CaF2 (space group I41/amd)
functional: PBE
net magnetic moment μ: 0.00 μB/atom

K3TaS4 (space group #217)
functional: HSE06
computed band gap: 3.51 eV

Cs5Pb3F15 (space group #160)
functional: r²SCAN+rVV10
formation enthalpy: -2.69 eV/atom

Sr4FeO5 (space group #47)
functional: r²SCAN+rVV10
net magnetic moment μ: 0.00 μB/atom

RhSBr (space group #59)
functional: optB86b-vdW
net magnetic moment μ: 0.00 μB/atom

EuMg2F6 (space group P4/mmm)
functional: r²SCAN
remark: the magnetic order is undecided
net magnetic moment μ: 0.78 μB/atom

Heusler Ru2NbAl
functional: PBE
formation enthalpy: -0.65 eV/atom

Na5Cu3Au2O10 (space group #12)
functional: r²SCAN+rVV10
net magnetic moment μ: 0.00 μB/atom

lithium metaarsenate (space group #70)
functional: r²SCANh
formation enthalpy: -1.67 eV/atom

BaAg3Al2 (space group P6/mmm)
functional: r²SCAN
cell volume per atom: 21.9 Å³/atom

NbVF6 (space group #163)
functional: PBE
cell volume per atom: 14.0 Å³/atom

Pb2Be(BO3)2 (space group #5)
functional: r²SCAN+rVV10
net magnetic moment μ: 0.00 μB/atom

iron(III) oxyfluoride (space group #31), transition: Néel
functional: r²SCAN linear response
linear-response Curie–Weiss temperature ΘCW: -1586 K

GdPd2Cd6 (space group R-3)
functional: PBE
cell volume per atom: 21.2 Å³/atom

cesium trichlorovanadate(II) (space group #194)
functional: r²SCAN
ρ: 3.48 g cm⁻³
decomposition energy ΔEd (compound minus competing phases): -68 meV atom⁻¹
cohesive energy Ec: 3.88 eV/atom

LiV4O8 (space group #1), transition: Curie
functional: r²SCAN+U fit to orders
mean-field TC from exchange constants fitted to the energies of magnetic configurations: 352 K
Curie-Weiss temperature from energy mapping: 311 K
spin-wave bandwidth (total-energy mapping method): 316 meV
magnon stiffness by total-energy mapping analysis: 257 meV Å²

titanium(II) oxide (space group #189)
functional: r²SCAN+U
cell volume per atom: 10.5 Å³/atom
expt.: TiO (Fm-3m): volume = 9.11 Å³/atom (diffraction)

Sc2Sb3Te3Br9 (space group #157)
functional: r²SCAN+rVV10
cell volume per atom: 32.7 Å³/atom

Ti2Ga2Al3Ge (space group #99)
functional: r²SCAN
formation enthalpy: -0.39 eV/atom

TlNb2CTe2 (space group #164)
functional: r²SCAN
net magnetic moment μ: 0.00 μB/atom

tetragonal CsN3 (space group I4/mcm)
functional: HSE06
computed smallest valence-to-conduction band separation at the same k-point: 5.51 eV
ρ: 3.21 g cm⁻³
expt.: density = 3.5 g/cm³ (approximate)

Tm3Pt (space group #221)
functional: PBE
cell volume per atom: 23.9 Å³/atom

Tl4Pb3Se5 (space group #166)
functional: r²SCAN+rVV10
ρ: 8.27 g cm⁻³
decomposition energy ΔEd (compound minus competing phases): 8 meV atom⁻¹
cohesive energy Ec: 3.22 eV/atom

LiAuS (space group #70)
functional: r²SCAN+rVV10
S Bader charge: -0.93 e